Calculated properties

Task: estimate the PBEsol result for the TaNbN2 (11-20) surface in P-6m2 (5.9-Å-thick slab).
Answer: calculated band gap Eg 0.00 eV

Task: estimate the HSE06@PBE result for an isolated sheet of aluminum nitride (AlN).
Answer: calculated band gap Eg 4.05 eV

Task: estimate the r²SCAN+rVV10 result for an isolated sheet of Sb4Se3Te3 in Cm (3 monolayers).
Answer: calculated band gap Eg 0.28 eV
When bulk Sb2Se1.5Te1.5 (alloy) is measured, the optical gap is 0.09 eV (optical properties).

Task: estimate the HSEsol result for SnPbSi4Ge6 in C2.
Answer: calculated band gap Eg 0.30 eV

Task: estimate the HSEsol result for the (0001) surface of geikielite (MgTiO3) in R-3 (4.6 Å film).
Answer: calculated band gap Eg 5.03 eV
Experiment gives bulk MgTiO3 (R-3) a band gap of 3.7 eV (298 K).

Q: What does PBE give for the (100) surface of NbWO4 in I-4m2 (8.0 Å film)?
A: The calculated band gap Eg is 0.00 eV.

Q: What does PBE give for the Cu2Al3 (10-10) surface in P-3m1 (14.4-Å-thick slab)?
A: The calculated band gap Eg is 0.00 eV.

Q: What does HSE06 give for the (110) surface of zinc-blende BP in F-43m (19.2 Å film)?
A: The calculated band gap Eg is 1.12 eV.
As measured, bulk BP (zincblende, F-43m) has a band gap of 2.1 eV (300 K).

Q: What does PBEsol give for BaSiN2 in Cmce?
A: The calculated band gap Eg is 2.92 eV.
In the lab, BaSiN2 (Cmce) shows a band gap of 4.1 eV (powder, diffuse reflectance).

Q: What does HSE06@PBE give for MgZn3Sn2Si2N8 in C2?
A: The calculated band gap Eg is 2.67 eV.

Task: estimate the PBE+D3(BJ) result for InGaSe2 in R3m.
Answer: calculated band gap Eg 0.29 eV

Task: estimate the PBE result for a (110) thin film of NiFe (~9 Å slab cut parallel to {100} of the cubic parent structure, with Cu occupying the outermost Fe sites).
Answer: calculated band gap Eg 0.00 eV

Q: What does LDA give for the (110) surface plane of titanium nitride (TiN) (4.5-Å-thick slab)?
A: The calculated band gap Eg is 0.00 eV.
In experiments on bulk TiN (rock-salt (B1), Fm-3m), the band gap is 0 eV (a metal, no gap).

Task: estimate the GW (G0W0 from PBE) result for zinc metasilicate (ZnSiO3) in R32.
Answer: calculated band gap Eg 5.13 eV

Q: What does LDA give for Rb2CaHfSe4 in C2/m?
A: The calculated band gap Eg is 0.84 eV.

Task: estimate the HSE06@PBE result for the (010) surface plane of cadmium stannate (Cd2SnO4) in Pbam (15.2-Å-thick slab).
Answer: calculated band gap Eg 1.73 eV

Task: estimate the PBE+D3 result for the NaCl-type barium selenide (110) surface (4.7-Å-thick slab).
Answer: calculated band gap Eg 2.46 eV
Experimentally, bulk BaSe (Fm-3m) has a band gap of 3.7 eV.

Task: estimate the PBEsol result for the CaBi2 (001) surface in Cmcm (4.5-Å-thick slab).
Answer: calculated band gap Eg 0.00 eV
As measured, bulk CaBi2 (Cmcm) has a band gap of 0 eV (a metal, no gap).

Q: What does PBE give for a sheet of Ge4H (with F for the outermost H) (remark: doubtful: the gap is so narrow that the bands may be crossed or inverted)?
A: The calculated band gap Eg is 0.02 eV.

Task: estimate the PBE+D3(BJ) result for Al5AsSb4 in R3m.
Answer: calculated band gap Eg 0.51 eV

Task: estimate the revPBE+D3(BJ) result for the chalcopyrite magnesium silicon arsenide (110) surface in I-42d (6.3-Å-thick slab).
Answer: calculated band gap Eg 0.43 eV
Measurements on bulk MgSiAs2 (I-42d) find an optical gap of 1.83 eV (at an unstated temperature).

Task: estimate the r2SCAN result for the (001) surface plane of iridium ditelluride (IrTe2) in C2/m (8.8-Å-thick slab).
Answer: calculated band gap Eg 0.00 eV
Measurements on bulk IrTe2 (C2/m) find a band gap of 0 eV (a metal, no gap).

Task: estimate the revPBE result for a (001) thin film of strontium sulfide (SrS) (ca. 12 Å thick, outermost strontium exchanged for lead).
Answer: calculated band gap Eg 1.48 eV

Q: What does HSE06@PBE give for the Ga3AlP2As2 (010) surface in Cm (3.9-Å-thick slab)?
A: The calculated band gap Eg is 2.46 eV.

Q: What does rev-vdW-DF2 give for Pt2Si3 in P6_3/mmc?
A: The calculated band gap Eg is 0.00 eV.

Task: estimate the PBE0 result for TaVO5 in Pmc2_1.
Answer: calculated band gap Eg 3.47 eV

Task: estimate the PBE0 result for ZrSn3O8 in I-42m.
Answer: calculated band gap Eg 4.21 eV

Q: What does PBEsol give for Al7InGa2As4Sb6 in Pm?
A: The calculated band gap Eg is 0.30 eV.

Task: estimate the PBEsol result for the NiCu4 (10-11) surface in R-3m (8.6-Å-thick slab).
Answer: calculated band gap Eg 0.00 eV
As measured, bulk Cu0.8Ni0.2 (alloy) has a band gap of 0 eV (metallic, no gap).

Task: estimate the HSE06@PBE result for Si2GeN4 in P2_1/m.
Answer: calculated band gap Eg 4.97 eV

Q: What does HSE06 give for Bi4S3Te3 in C2/m (remark: doubtful: the step to a band edge, which was taken from another method's bands, may not hold here)?
A: The calculated band gap Eg is 0.00 eV.
When Bi2Te1.5S1.5 (alloy, R-3m) is measured, the band gap is 0.2 eV (ARPES at 10-80 K).

Task: estimate the PBE result for Mg2GeSnN4 in Pc.
Answer: calculated band gap Eg 1.71 eV